Simulation summary

CaPbF4 [R-3m] was studied in GW (G0W0 from PBE), where its computed band gap equals 6.97 eV. Na2HCl [R-3m] (+0.5% biaxial strain in the (10-10) plane) was studied in HSE06@PBE, where its computed band gap equals 4.97 eV. 6H-CdI2 [P-3m1] ((0001) biaxial strain, ε = -3%) was studied in PBE+D3, where its computed band gap equals 1.97 eV. In experiments on unstrained CdI2 (phase not stated), the band gap is 3.5 eV. Within HSE06, a two-dimensional structure of VOBrI (in the NbOBrI lattice) is found to have a computed band gap of 2.17 eV. β-GaAlO3 [C2/m] was studied in HSE06@PBE, where its computed band gap equals 4.77 eV. As measured, GaAlO3 (alloy, R-3c) has a band gap of 6.45 eV (film, XPS energy-loss onset). CdZnSeTe [Pmm2] ((001) biaxial strain, ε = +2%) was studied in HSE06@PBE, where its computed band gap equals 1.54 eV. Within HSEsol, WO3 [Pm-3m] (under biaxial strain of +1.6% in the (110) plane, other dimensions fixed) is found to have a computed band gap of 1.56 eV. Measurements on unstrained WO3 (monoclinic, P21/c) find a band gap of 2.8 eV. HfWO5 [Cc] was studied in vdW-DF, where its computed band gap equals 2.30 eV.